DFT results

At the PET-MAD-S 1.6 (machine-learned potential) level, Sn5Ge3Si2 (Imm2) shows a bulk modulus of 53 GPa.

At the PET-OMat-S (machine-learned potential) level, Ge4SSe3 (Cmmm) shows a shear modulus (Hill average) of 33.13 GPa, a Young's modulus (Hill average) of 82.48 GPa, a Poisson's ratio (Hill average) of 0.245, a longitudinal speed of sound in a polycrystal of 4.319 km/s, a transverse speed of sound in a polycrystal of 2.510 km/s and an elastic Debye temperature of 295.5 K.

According to DFT (PBEsol), Sn$_{3}$GeTe$_{4}$ (P2/c) (-1.5% [001] uniaxial strain) has a volume of 29.4 Å³ per atom.

According to DFT (PBEsol), Sn$_{3}$S$_{2}$Te (P-3m1) has a volume of 25.8 Å³ per atom.

According to HSE06 hybrid DFT, NaCrSe$_{2}$ (P-3m1) has a theoretical band gap of 1.52 eV.

At the r2SCAN meta-GGA level, BaCu$_{4}$P$_{2}$ (R-3m) ((0001) biaxial strain, ε = -1%) shows a density of states within about 0.2 eV of the Fermi level of 0.247 states/eV per atom, an energy relative to the unstrained cell of 2.302 meV/atom and a mean in-plane stress, positive in tension of -2.141 GPa.

At the LDA (VWN) level, Ta3Fe (Pm-3n) shows a density of states within about 0.2 eV of the Fermi level of 0.750 states/eV per atom.

At the r2SCAN meta-GGA level, CaPdSn$_{2}$ (Cmcm) (under an applied pressure of 4 GPa) shows a density of states within about 0.2 eV of the Fermi level of 0.307 states/eV per atom.

According to DFT (PBEsol), Cd$_{2}$YPt (Cmcm) has an elastic Debye temperature of 219.3 K.

According to revM06, TlUF6 (R-3) has a largest spin moment on one atom of 1.069 μB.

According to r2SCAN meta-GGA, MnPtSn (F-43m) (on the lattice of UPtSn) has an elastic constant C12 of 17.50 GPa, an elastic constant C44 of 23.42 GPa, a largest spin moment on one atom of 4.435 μB, a Poisson's ratio (Hill average) of 0.212, a longitudinal speed of sound in a polycrystal of 2.697 km/s and a transverse speed of sound in a polycrystal of 1.631 km/s. Measurements on unstrained MnPtSn (cubic half-Heusler, F-43m) find an ordered moment of 3.52 μB (for Mn, 2 K, powder neutron diffraction).

At the DFT (PBEsol) level, Pt$_{4}$Mn$_{5}$ (I4/mmm) (at the lattice parameters of Pt$_{4}$Ni$_{5}$) (remark: doubtful) shows a mean distance to the nearest neighbour of 2.480 Å and a mean distance from the Mn site to its 12 nearest neighbours of 2.581 Å.

According to PET-OMat-S (machine-learned potential), CrTi2HfC2N2 (Cm) (Cm order with 54% unlike pairs) has a volume of 10.3 Å³ per atom.

At the DFT (PBEsol) level, Ga$_{4}$N$_{2}$PSb (Amm2) shows a density of states within about 0.2 eV of the Fermi level of 0.160 states/eV per atom.

According to DFT (PBEsol), BeMg3S4 (I-42m) has a formation energy of -1.31 eV per atom.

At the PET-OMAD-S (machine-learned potential) level, MgCdZnHgSe$_{4}$ (Pmm2) shows a volume of 26.3 Å³ per atom.

According to GW (G0W0 from r²SCAN), Se (C222$_{1}$) has a theoretical smallest direct gap of 2.095 eV. When Se (P3221) is measured, the smallest direct gap is 1.95 eV (at an unstated temperature).

According to HSE06 hybrid DFT, Mo4PtNi (P2/m) has a density of states within about 0.4 eV of the Fermi level of 0.619 states/eV per atom.

According to rev-vdW-DF2, Li$_{2}$N$_{2}$C$_{2}$SO (Pm) has a bulk modulus of 22 GPa.

At the r2SCAN meta-GGA level, UCoGa (P-62m) (+1.6% biaxial strain in the (0001) plane) (remark: doubtful) shows a density of states within about 0.2 eV of the Fermi level of 0.660 states/eV per atom, a spin polarisation near the Fermi level of 4.37 %, a largest spin moment on one atom of 1.830 μB, an energy relative to the unstrained cell of 3.800 meV/atom and a mean in-plane stress, positive in tension of 2.465 GPa.

According to PBEsol+DMFT, CoPt$_{6}$Mn$_{5}$ (Cmmm) has a theoretical band gap of 0.00 eV.

According to r2SCAN meta-GGA, Nb$_{5}$Se$_{4}$ (I4/m) has a volume of 18.9 Å³ per atom.

At the OFR2 level, Sn$_{2}$Ti$_{2}$S$_{3}$Te$_{5}$ (P3m1) shows a theoretical band gap of 0.00 eV.

According to DFT-LDA, MoSe$_{2}$ (P-6m2) (under an applied pressure of 2 GPa) has a mean electron effective mass of 0.49 electron masses. Measurements on MoSe2 (P63/mmc) find an electron mass of 0.8 m_e (monolayer).